* orthorhombic ordered Zn$_{0.4}$Cd$_{0.6}$S$_{0.2}$Se$_{0.8}$ (space group Imm2), (001) plane strained biaxially by -0.75%: r2SCAN (remark: without LO-TO splitting) highest Γ-point phonon frequency 287 cm⁻¹
* tetragonal Zr$_{4}$PtCu (space group I422): MACE-MPA-0 (machine-learned potential) (remark: without LO-TO splitting) highest Γ-point phonon frequency 204 cm⁻¹
* tetragonal Y$_{2}$PtNi (space group P4/mmm): HSE06 (remark: without LO-TO splitting) highest Γ-point phonon frequency 199 cm⁻¹
* hexagonal SrPdSb (space group P6$_{3}$/mmc): PBEsol (remark: without LO-TO splitting) highest Γ-point phonon frequency 205 cm⁻¹
* Ruddlesden-Popper Sr$_{2}$TiO$_{4}$ (space group I4/mmm), biaxially strained by +1.5% in the (110) plane, cell otherwise fixed: r2SCAN (remark: without LO-TO splitting) highest Γ-point phonon frequency 537 cm⁻¹ [lab value: unstrained Sr2TiO4 (I4/mmm): highest zone-centre phonon = 578 cm⁻¹ (powder, Raman)]
* cubic V$_{3}$Fe (space group Pm$\bar{3}$n): PET-OMat-S (machine-learned potential) (remark: without LO-TO splitting) highest Γ-point phonon frequency 361 cm⁻¹
* monoclinic ordered Sr$_{2.5}$Ca$_{0.5}$Ag$_{2}$Zn (space group C2/m), under an applied pressure of 4 GPa: r2SCAN (remark: without LO-TO splitting) highest Γ-point phonon frequency 180 cm⁻¹
* rock-salt TaC (space group Fm-3m), -0.5% biaxial strain in the (110) plane: HSE06 (remark: without LO-TO splitting) highest Γ-point phonon frequency 588 cm⁻¹
* AlB2-type ScB$_{2}$, (0001) plane strained biaxially by -1.6%: LDA (remark: without LO-TO splitting) highest Γ-point phonon frequency 850 cm⁻¹
* hexagonal MoN$_{2}$ (space group P$\bar{6}$m2): r2SCAN (remark: without LO-TO splitting) highest Γ-point phonon frequency 1086 cm⁻¹
* MnBeGeSiAs4 (space group I-4): PBEsol (remark: without LO-TO splitting) highest Γ-point phonon frequency 491 cm⁻¹
* orthorhombic MgOsO$_{4}$ (space group Pnc2): r2SCAN (remark: doubtful; without LO-TO splitting) highest Γ-point phonon frequency 779 cm⁻¹
* rhombohedral ordered Sr$_{0.5}$Ba$_{0.5}$Br (space group R$\bar{3}$m): PBEsol (remark: without LO-TO splitting) highest Γ-point phonon frequency 128 cm⁻¹
* Mg5ZnTe6 (space group P-31m): HSE06 (remark: without LO-TO splitting) highest Γ-point phonon frequency 295 cm⁻¹
* monoclinic Al$_{2}$Se$_{3}$ (space group Cc), (001) plane strained biaxially by -2%: r2SCAN (remark: without LO-TO splitting) highest Γ-point phonon frequency 431 cm⁻¹
* rhombohedral SrIrCuZn (space group R3m), -1% [1$\bar{1}$00] uniaxial strain: r2SCAN (remark: without LO-TO splitting) highest Γ-point phonon frequency 247 cm⁻¹